Crystal	Symmetry	System	observed	Theory	Result
ordered Si0.5Ge0.25Sn0.25	P3m1	+2.25% uniaxial strain along [11-20], other dimensions held	-	GFN1-xTB (tight binding)	energy relative to the unstrained structure 3.950 meV/atom; σ (uniaxial, tension positive) 2.163 GPa
Ga2Cd3Pt3	Pmm2	-	-	MACE-MPA-0 (machine-learned potential)	formation energy per atom -0.26 eV per atom
InSbSe3	R3m	-	-	PBE+D3(BJ)	volume per atom 25.7 A^3/atom
B2AlN3	I-4m2	-	-	MACE-MPA-0 (machine-learned potential)	bulk modulus B 283 GPa
W2MoSi6	Fmmm	+1.6% uniaxial strain along [010]	-	DFT (LDA)	theoretical bandgap energy 0.00 eV
NbHf3	Pmm2	-	-	DFT-r2SCAN	mean density of states in a window of roughly ±0.2 eV centred on E_F 0.868 states/eV per atom; mean Fermi speed 3.571 10⁵ m/s
3C-SiC	F-43m	-	volume = 10.35 Å³/atom (diffraction)	DFT (LDA)	volume per atom 10.1 A^3/atom
Cu2ZnGeTe4	I-42m	-	-	PBE+D3(BJ)	formation energy per atom -0.11 eV per atom